Computed values

compound & space group & system & experiment & theory & result \\
\hline
Rh2NiAl & Fm-3m & (110) surface, 4.2 Å film & - & DFT-LDA & work function 4.97 eV \\
RhNi2Al3 & P4/mmm & (101) surface, 13.8 Å film & - & DFT-LDA & work function 4.55 eV \\
Ge9Si5 & Cm & P substituting for Ge (site 2 of 9), 1 in 27 & - & r2SCAN meta-GGA & lattice constant a 6.840 Å; lattice constant b 3.941 Å; lattice constant c 22.61 Å; mean distance from the doped site to its 4 nearest neighbours 2.396 Å; change in volume per atom -0.315 % \\
Ta12VMo11C4N12 & I4mm & - & - & optB86b-vdW & density of states within about 0.4 eV of the Fermi level 0.442 states/eV per atom \\
CsVP2S7 & C2 & - & volume = 24.78 Å³/atom (293 K, diffraction) & r2SCAN meta-GGA & volume 26.0 Å³ per atom \\
Ti2NbZn & I4/mmm & neutral Ti vacancy, 36-atom cell, from the pure elements & - & MACE-MPA-0 (machine-learned potential) & defect formation energy 2.10 eV \\
PdSnS4 & P-1 & - & - & rev-vdW-DF2 & bulk modulus 45 GPa \\
ScZr4Cu & P4/mmm & - & - & PET-MAD-S 1.6 (machine-learned potential) & energy of formation -0.03 eV per atom \\
GaAlBAs3 & Cm & (010) face, 7.5 Å thick film & - & HSE06 hybrid DFT & electron affinity 4.25 eV \\
Pd3ZnO6 & Cmmm & neutral vacancy on the palladium sublattice (4-fold site), 40-atom host supercell, chemical potentials taken from the elemental phases & - & GGA-PBEsol & defect formation energy 3.50 eV \\
Ca2SiO4 (dicalcium silicate) & C2/c & (010) face, 11.0 Å thick film & - & r2SCAN+D3(BJ) & surface energy 0.89 J/m² \\
NbWMo2 & F-43m & - & - & MACE-MPA-0 (machine-learned potential) & lowest optical phonon at the zone centre (negative if imaginary) 177.7 cm⁻¹ \\
Ga8TeSe6S & P3m1 & neutral vacancy on the selenium sublattice (site 2 of 6), 48-atom host supercell, chemical potentials taken from the elemental phases & - & r2SCAN+rVV10 & defect formation energy 3.31 eV \\
FrK2Au3Bi2 & R-3m & - & - & HSE06 hybrid DFT & energy of formation -0.42 eV per atom \\
Nb3Rh7 & C2/m & (100) face, 6.9 Å thick film & - & HSE06 hybrid DFT & calculated band gap 0.00 eV \\
SrIn2Bi & - & (100) slab, thickness: approx. 10 Å, indexing: ordered cell, substitution: Al for outermost In & - & HSE06 hybrid DFT & calculated band gap 0.00 eV \\